We ran r²SCAN+rVV10 on La3Pt3Bi4 (I-43d) and found that its volume is 26.3 Å³/atom.
When KSeH (#11) is calculated with r²SCAN+rVV10, the volume is 24.9 Å³/atom.
We ran r2SCAN on Lu4YAc3O12 (Pm) and found that its volume is 14.9 Å³/atom.
When Pa2SrO6 (#123) is calculated with r2SCAN, the volume is 17.7 Å³/atom.
When BiZnO2Br (P4mm) is calculated with r²SCAN+rVV10, the volume is 18.8 Å³/atom.
We ran r2SCAN on PbB6O4N4 (#5) and found that its volume is 10.8 Å³/atom.
We ran r2SCAN on NaClO2 (#15) and found that its volume is 14.7 Å³/atom.
We ran r2SCAN on CoLa7N2 (#164) and found that its volume is 28.6 Å³/atom.
In the lab, VKO3 (Pbcm) shows a volume of 15.87 Å³/atom (diffraction). When VKO3 (#4) is calculated with r²SCAN+rVV10, the volume is 15.4 Å³/atom.
Experiment gives KBiSe2 (R-3m) a volume of 30.22 Å³/atom (298 K, diffraction). When KBiSe2 (R-3m) is calculated with PBE, the volume is 31.4 Å³/atom.
We ran r²SCAN+rVV10 on Mn3Cr2S6 (P-3m1) and found that its volume is 17.4 Å³/atom.
We ran r²SCAN+rVV10 on LaSbTe (#62) and found that its volume is 31.3 Å³/atom.